Calculated properties

1. Heusler FeCo2Ge (Fm-3m, #225), ε = +1.6% along [111], all other strain components zero: AM05+SOC computed Eg 0.00 eV
2. zincblende MgSe, +1.2% isotropic strain within the (111) plane: r2SCAN+D3(BJ) computed Eg 3.25 eV [experiment: unstrained MgSe (zinc blende, F-43m): band gap 4.05 eV (300 K)]
3. TiSnO4 (I41/amd, #141), constrained to the HfSnO4 lattice: r2SCAN+D3(BJ) computed Eg 2.93 eV
4. RbCl2F (P4/mmm, #123): BEEF-vdW computed Eg 2.44 eV
5. Sn3O4 (P21/c, #14), uniaxial strain ∥ [001]: -1%: HSE12s computed Eg 2.45 eV [experiment: Sn3O4 (P21/c): band gap 2.61 eV (nanostructure, diffuse reflectance)]
6. SiN3Cl (P21/m, #11): DFT (r2SCAN) computed Eg 2.20 eV
7. LaO2 (Immm, #71): hybrid DFT (HSE06) computed Eg 4.58 eV
8. ordered LiSrBr0.5Cl2.5 (P1, #1): hybrid DFT (HSE06) computed Eg 6.25 eV